First-principles data

* Al₅CuPt₂ [Pm, No. 6], lattice fixed to that of Ni₂CuAl₅: rSCAN average DOS within approximately ±0.2 eV of the Fermi level 0.267 states/eV per atom
* AlTi₃Cu₄ [Im-3m, No. 229]: LDA (remark: doubtful: it includes the strain energy of another functional's geometry) heat of formation -0.1 eV/atom
* W₅Ge₃ [P6₃/mcm, No. 193]: SevenNet-0 (machine-learned potential) mean atomic volume 16 Å^3/atom
* CuIrSbAs [P3m1, No. 156], lattice fixed to that of CoCuSbAs: GGA-PBEsol nearest-neighbor distance averaged over all atoms 2.485 Å, mean Ir-site bond distance (CN = 8) 2.540 Å
* ordered Ga₀.₁₂₅Al₀.₈₇₅As [C2/m, No. 12], -1.5% [100] uniaxial strain: GFN1-xTB (tight binding) (remark: doubtful: it relaxed to a cell whose proportions differ from the given one's by over 8%) mean atomic volume 17 Å^3/atom
* ordered Li₀.₅Na₀.₅O [P4/mmm, No. 123]: SevenNet-0 (machine-learned potential) mean atomic volume 12 Å^3/atom
* lanthanum digermanide (LaGe₂) [P6/mmm, No. 191]: PET-OMat-S (machine-learned potential) minimum optical phonon frequency ω_min at the Γ point (imaginary modes negative) 39.41 cm-1
* GaTi₂P₃ [P-6m2, No. 187]: PET-OMat-S (machine-learned potential) mean atomic volume 16 Å^3/atom
* SnGeSiS₆ [Cc, No. 9], (001) in-plane biaxial strain of -3%: LAK directionally averaged hole effective mass (harmonic mean) 1.127 m0
* TaTiS₂Te₂, two-dimensional (2D) nanosheet: GGA-PBEsol a-axis lattice constant 3.446 Å, unit-cell parameter b 6.041 Å, nearest-neighbor distance averaged over all atoms 2.537 Å, vertical distance between the top and bottom atoms 3.788 Å, shortest Ta–X distance (X in the first shell) 2.450 Å, longest Ta bond length in the first coordination shell 2.450 Å
* SbAsF₆ [Pm, No. 6]: PET-MAD-S 1.6+D3(BJ) (machine-learned potential) (remark: doubtful: it relaxed to a cell whose proportions differ from the given one's by over 8%) G_VRH 6.91 GPa, E_Hill 18.41 GPa, Poisson's ratio from the Hill-averaged bulk and shear moduli 0.332
* Zn₃Mg₄O₇ [Imm2, No. 44]: AM05 CBM effective mass 0.26 m0
* VNb₄N₅ [C2/m, No. 12]: HSE (remark: not the ground state) highest spin magnetic moment among all atomic sites 1.734 Bohr magnetons
* strontium cerate (SrCeO₃) [P3m1, No. 156]: GGA-PBE heat of formation -3.1 eV/atom; vs experiment: SrCeO3 (Pnma): formation enthalpy = -1687 kJ/mol (298.15 K, solution calorimetry in HCl + KI)
* ordered Na₀.₅Li₀.₅GaTe₂ [P-42₁m, No. 113]: PET-MAD-S 1.6 (machine-learned potential) (remark: doubtful: it relaxed to a cell whose proportions differ from the given one's by over 8%) heat of formation -0.6 eV/atom
* HgZnSSe [P3m1], +1% biaxial strain in the (11-20) plane: Stillinger-Weber (force field) total energy per atom referenced to zero strain 1.522 meV atom⁻¹, mean in-plane stress σ∥ (positive = tensile) 1.008 GPa